{"compound": "BeP2", "space_group": "P41212", "method": "r2SCAN", "computed lowest direct bandgap [eV]": 1.65}
{"compound": "In5LiS8", "space_group": "#216", "method": "HSE06", "computed lowest direct bandgap [eV]": 1.68, "ρ [g/cm^3]": 4.42, "ΔE vs. competing phases [meV atom⁻¹]": -3}
{"compound": "GePbTe2", "space_group": "#160", "method": "HSE06", "computed lowest direct bandgap [eV]": 1.14}
{"compound": "NbO11Ta3Tl2", "space_group": "#15", "method": "HSE06", "computed lowest direct bandgap [eV]": 3.12}
{"compound": "GeKSb", "space_group": "#62", "method": "HSE06", "computed lowest direct bandgap [eV]": 1.65}
{"compound": "zinc-blende BP", "space_group": "F-43m", "method": "HSE06", "computed lowest direct bandgap [eV]": 4.34, "measured": "BP (F-43m): smallest direct gap = 4.25 eV (film, photo- and electroreflectance)"}
{"compound": "BaGe3O9Sr2", "space_group": "#2", "method": "HSE06", "computed lowest direct bandgap [eV]": 5.10}
{"compound": "NbSeBr3", "space_group": "P2/c", "method": "HSE06", "computed lowest direct bandgap [eV]": 1.82}
{"compound": "Al4Be6C11N4Si8", "space_group": "#156", "method": "HSEsol", "computed lowest direct bandgap [eV]": 3.64, "ρ [g/cm^3]": 3.13, "ΔE vs. competing phases [meV atom⁻¹]": 38}
{"compound": "lithium triniobate (LiNb3O8)", "space_group": "#14", "method": "r2SCANh", "computed lowest direct bandgap [eV]": 4.53, "computed band gap including spin-orbit coupling [eV]": 4.48, "ρ [g/cm^3]": 5.03, "ΔE vs. competing phases [meV atom⁻¹]": -14, "measured": "band gap = 3.89 eV (powder, optical absorption edge)"}
{"compound": "WMoO6", "space_group": "P4/nmm", "method": "r2SCAN+U", "computed lowest direct bandgap [eV]": 0.70, "computed band gap including spin-orbit coupling [eV]": 0.68}
{"compound": "MnO5Te2", "space_group": "#60", "method": "r2SCAN+U", "computed lowest direct bandgap [eV]": 2.34, "computed band gap including spin-orbit coupling [eV]": 2.14}
{"compound": "potassium cyanate (KOCN)", "space_group": "#160", "method": "HSE06", "computed lowest direct bandgap [eV]": 6.04}
{"compound": "h-boron nitride", "method": "HSE06", "computed lowest direct bandgap [eV]": 6.02, "measured": "BN (hexagonal (layered), P63/mmc): smallest direct gap = 6.42 eV (film, 300 K, photocurrent excitation spectroscopy)"}
{"compound": "AsOsSe", "space_group": "#14", "method": "HSE06", "computed lowest direct bandgap [eV]": 2.17}
{"compound": "Nd2NiO5Pd", "space_group": "#10", "method": "r2SCAN", "remark": "4f levels left out", "computed lowest direct bandgap [eV]": 1.16}
{"compound": "Cr2O4Sr", "space_group": "#62", "method": "HSE06", "computed lowest direct bandgap [eV]": 4.51, "ρ [g/cm^3]": 5.59, "ΔE vs. competing phases [meV atom⁻¹]": 65}
{"compound": "cesium germanium chloride (CsGeCl3)", "space_group": "#14", "method": "HSE06", "computed lowest direct bandgap [eV]": 4.19}
{"compound": "Na2S3Sn2", "space_group": "#8", "method": "HSE06", "computed lowest direct bandgap [eV]": 1.97}
{"compound": "BiHf2NdO7", "space_group": "#9", "method": "HSE06", "remark": "4f levels left out", "computed lowest direct bandgap [eV]": 4.98}
{"compound": "Ga3N5Zn3", "space_group": "#10", "method": "HSE06", "computed lowest direct bandgap [eV]": 1.13, "computed band gap including spin-orbit coupling [eV]": 1.12, "ρ [g/cm^3]": 6.18, "ΔE vs. competing phases [meV atom⁻¹]": 84}
{"compound": "GeNbCl5F3", "space_group": "P-1", "method": "HSE06", "computed lowest direct bandgap [eV]": 2.99}
{"compound": "Cu2LiS4Ta", "space_group": "#111", "method": "HSE06", "computed lowest direct bandgap [eV]": 3.28, "ρ [g/cm^3]": 3.89, "ΔE vs. competing phases [meV atom⁻¹]": 6}
{"compound": "CsBaBiUO7", "space_group": "Imma", "method": "HSE06", "computed lowest direct bandgap [eV]": 2.67, "ρ [g/cm^3]": 7.26, "ΔE vs. competing phases [meV atom⁻¹]": 16}